Simulation summary

InAlO₃ (P6₃/mmc, hexagonal)
functional: PBE+D3(BJ)
remark: doubtful: it includes the strain energy of another functional's geometry
formation energy: -2.35 eV per atom

melilite-type La₂Si₃N₄O₃(1 0 0), d_slab = 7.8 Å
functional: DFT (r2SCAN)
ionization potential: 3.96 eV

RbAsO₂ (Pbcm, orthorhombic)
functional: MACE-MPA-0+D3(BJ) (machine-learned potential)
volume: 19.6 Å³ per atom
expt.: volume = 19.13 Å³/atom (diffraction)

ordered InSe₀.₅S₀.₅ (R3m, rhombohedral)
functional: SevenNet-l3i5+D3(BJ) (machine-learned potential)
remark: without LO-TO splitting
highest zone-center phonon frequency: 263 cm⁻¹

MgSn(1 0 0) (Pmmn, orthorhombic), d_slab = 10.6 Å
functional: MACE-MPA-0 (machine-learned potential)
surface energy: 0.51 J/m²

Si₃CSn₂(1 0 0) (Imm2, orthorhombic), d_slab = 11.2 Å
functional: DFT (r2SCAN)
electron affinity: 4.60 eV

ordered W₀.₇₅Mo₀.₂₅Si₂ (Cmmm, orthorhombic), Fe incorporated on the W sublattice (site 1 of 2), 1 of 9 replaced
functional: DFT (r2SCAN)
remark: doubtful
substitution energy: 1.31 eV

Pd2GeSi (Pmn21), (100) surface, 5.1 Å film
functional: DFT (PBEsol)
surface energy: 1.38 J/m²

antifluorite Mg₂Sn(1 1 1) (Fm-3m, cubic), d_slab = 3.9 Å
functional: r2SCAN+rVV10
ionization potential: 3.77 eV

BaSrNF(11-20) (R3m, rhombohedral), d_slab = 7.7 Å
functional: DFT (PBEsol)
surface energy: 0.66 J/m²

KI(1 1 0) (Pm-3m, cubic), d_slab = 6.1 Å
functional: r2SCAN+D4
remark: doubtful: it includes the strain energy of another functional's geometry
surface energy: 0.18 J/m²
expt.: KI (Fm-3m): surface energy = 0.139 J/m² ((001) face, extrapolated to 0 K, cleavage or contact angle)

Co₂PtPd(1 1 0) (Pmmm, orthorhombic), d_slab = 6.5 Å
functional: DFT (PBE)
net magnetic moment: 1.20 μB per atom

α-NaHg
functional: DFT (PBE)
volume: 26.5 Å³ per atom
expt.: volume = 25.26 Å³/atom (diffraction)

WMo (Imma)
functional: DFT (PBEsol)
lattice constant a: 3.145 Å
lattice constant b: 4.447 Å
lattice constant c: 8.885 Å
density: 14.96 g/cm³
mean distance to the nearest neighbour: 2.720 Å
shortest distance between two atoms: 2.720 Å

ordered Sb₂S₁.₅Te₁.₅ (P1, triclinic), neutral Te-site vacancy (site 3 of 3), simulation box of 40 atoms
functional: PBE0@PBE
calculated widest gap near the Fermi level: 1.246 eV
calculated gap between filled and empty levels: 1.246 eV

LaB₆ (Pm-3m, cubic)
functional: DFT (PBEsol)
volume: 10.1 Å³ per atom
expt.: volume = 10.26 Å³/atom (diffraction)

ordered SnS₀.₅Se₀.₅(1 0 0) (Pmn2₁, orthorhombic), d_slab = 6.2 Å
functional: DFT (PBE)
surface energy: 0.36 J/m²

In2GaN3 (Cmc21)
functional: DFT (LDA)
calculated smallest direct gap: 0.378 eV

hexagonal Ni₃Sn, Cd incorporated on the Sn sublattice, 1 of 6 replaced
functional: DFT (PBEsol)
lattice constant a: 5.238 Å
lattice constant c: 4.181 Å
mean distance from the doped site to its 12 nearest neighbours: 2.633 Å
change in volume per atom: -0.032 %

ordered In₀.₅Al₀.₅Sb (P-4m2, tetragonal)
functional: DFT (PBEsol)
volume: 31.8 Å³ per atom

GeSe₂(1 0 0) (Fdd2, orthorhombic), d_slab = 12.7 Å
functional: revTPSS
ionization potential: 5.49 eV

CoNiO₄ (P2/m, monoclinic), 2D sheet, layer count 2
functional: PBE+D3(BJ)
mean distance to the nearest neighbour: 1.871 Å
height between the outermost atoms: 6.296 Å
mean spacing of the layers: 4.414 Å

α-GaN(10-10), d_slab = 5.6 Å
functional: optB88-vdW
ionization potential: 5.86 eV
expt.: GaN (P63mc): ionisation energy = 7.5 eV (p-type; sum of electron affinity and band gap)

ordered RuGe₀.₅Si₀.₅ (P2₁, monoclinic)
functional: DFT (PBE)
lattice constant a: 4.807 Å
lattice constant b: 4.816 Å
lattice constant c: 4.825 Å
density: 9.006 g/cm³
mean distance to the nearest neighbour: 2.427 Å
β of the conventional cell: 91.05 °